DFT results

BaFeTeO6 (space group #149) | WC | magnetic moment 0.22 μB per atom
Ru4AgRh3Co6 (space group #6) | SevenNet-l3i5 (machine-learned potential) | volume 13.3 Å³ per atom
Sr2Au2Bi (space group #127) | vdW-DF2 (remark: doubtful: it includes the strain energy of another functional's geometry) | energy relative to the Cmmm structure 26.83 meV/atom
L21 Co2MnGa, biaxially strained by +3.6% in the (001) plane, cell otherwise fixed | WC | magnetic moment 1.04 μB per atom; vs measured: unstrained Co2MnGa (L21, Fm-3m): saturation moment per atom 1.01 μB (spontaneous magnetisation at 4.2 or 5 K)
MoNiAg2Al6 (space group #38), uniaxial [100] strain of -3%, laterally clamped | r2SCAN | density of states within about 0.2 eV of the Fermi level 0.298 states/eV per atom | energy relative to the unstrained cell 9.338 meV/atom | uniaxial stress, positive in tension -6.911 GPa
lithium metavanadate (LiVO3) (space group #148) | r2SCANh | computed band gap 3.88 eV; vs measured: LiVO3 (C2/c): band gap 3.1 eV (powder, 295 K, diffuse reflectance)
CsAlSe2 (space group #15) | LDA (remark: doubtful: it includes the strain energy of another functional's geometry) | formation energy -1.17 eV per atom
AgInSe2 (space group Ama2) | HSE06 (remark: doubtful: it includes the strain energy of another functional's geometry) | formation energy -0.51 eV per atom; vs measured: AgInSe2 (I-42d): formation enthalpy -241.8 kJ/mol